According to r2SCAN, NaSbS2 (No. 12) ((001) in-plane biaxial strain of +3%) has a maximum first-shell Sb–neighbour separation r_max of 3.030 Å and an out-of-plane strain normal to (001) of -1.281 %.
According to optB88-vdW+U+SOC, intermetallic ErZrCo2 (No. 225) (remark: doubtful: it includes the strain energy of another functional's geometry) has a ΔE relative to P4/mmm of 43.63 meV per atom.
According to MS0, TiSnSe4 (Imm2) (remark: doubtful: it includes the strain energy of another functional's geometry) has a formation energy from the elements of -0.65 eV atom⁻¹.
At the HSE06 level, BeCd3Se2Te2 (No. 25) (constrained to the BeZn3Se2Te2 lattice) shows a calculated band gap of 2.12 eV.
At the LDA (VWN) level, La2FePdGe4 (lanthanum iron palladium germanide) (No. 38) (FM spin arrangement) shows a magnetic moment of 0.16 μB per atom.
At the PBEsol+SOC level, intermetallic ErLi2Au3 (No. 123) (constrained to the LaLi2Au3 lattice) shows an electronic density of states near the Fermi level (within about 0.2 eV) of 1.287 states/eV per atom, a highest spin moment of any atom of 2.303 Bohr magnetons and a magnitude of the largest atomic orbital magnetic moment of 3.586 Bohr magnetons.
According to HSE06, CaTl2Se2O8 (No. 166) (remark: doubtful) has an electron effective mass m* of 1.13 m_e.
According to r2SCAN, CsYS2 (cesium yttrium sulfide) (No. 166) has a volume of 29.2 Å^3/atom.
According to PBEsol, In2ZnN (Cmcm) (-3% uniaxial strain along [100]) has a volume of 16.4 Å^3/atom.
At the MS0 level, intermetallic V2Rh3 (No. 139) (constrained to the V2Pd3 lattice) shows an electronic density of states near the Fermi level (within about 0.2 eV) of 1.203 states/eV per atom.
According to vdW-DF-cx, intermetallic Au8AgSn2 (No. 12) has an electronic density of states near the Fermi level (within about 0.4 eV) of 0.291 states/eV per atom.
According to HSE06, BaZnO2 (P3121) (-1% uniaxial strain along [0001]) has a calculated band gap of 4.01 eV.
According to r2SCAN, HgBe6Te7 (mercury beryllium telluride) (No. 119) has a volume of 24.3 Å^3/atom.
According to r2SCAN-L, NiAs-type MgS has a formation energy from the elements of -1.59 eV atom⁻¹. When MgS (rock salt, Fm-3m) is measured, the formation enthalpy is -346 kJ/mol.
According to HLE17, intermetallic TiRh3 (No. 221) has an electronic density of states near the Fermi level (within about 0.2 eV) of 0.997 states/eV per atom and an average Fermi velocity of 3.820 10⁵ m/s.
At the WC level, CuCr5Se8 (copper chromium selenide) (No. 216) ((001) in-plane biaxial strain of +1.2%) shows an electronic density of states near the Fermi level (within about 0.4 eV) of 0.301 states/eV per atom, a spin polarisation of the electronic states near the Fermi level of 92.78 % and a highest spin moment of any atom of 3.478 Bohr magnetons.
At the PBEsol level, NdScOS2 (No. 129) shows a magnetic moment of 0.56 μB per atom.
According to PBEsol, intermetallic Au2AgIn (No. 139) has a volume of 17.8 Å^3/atom.
According to TASK, C4H6O2Te2 (No. 2) has an electron effective mass m* of 2.91 m_e.
At the WC level, CaSb (calcium antimonide) (No. 194) ((0001) in-plane biaxial strain of +3%) (remark: doubtful: the k-mesh, or the interpolation on it, may be too coarse) shows a strain energy of 14.82 meV per atom and a mean in-plane stress σ∥ (positive = tensile) of 2.392 GPa.
According to LDA, Fe2Se3 (R-3c) has an electronic density of states near the Fermi level (within about 0.2 eV) of 0.716 states/eV per atom.
According to PBEsol+SOC, PdNi2Si2 (palladium nickel silicide) (No. 139) has an electronic density of states near the Fermi level (within about 0.2 eV) of 0.602 states/eV per atom.
At the r2SCAN level, BaRh2Ge2 (I4/mmm) shows a formation energy from the elements of -0.83 eV atom⁻¹.
At the HSE06+D3 level, C10H10O4S2 (No. 2) (pressurized to 8 GPa) shows a volume of 7.8 Å^3/atom. Experimentally, C10H10O4S2 (P-1) at ambient pressure has a volume of 10.29 Å³/atom (296 K, diffraction).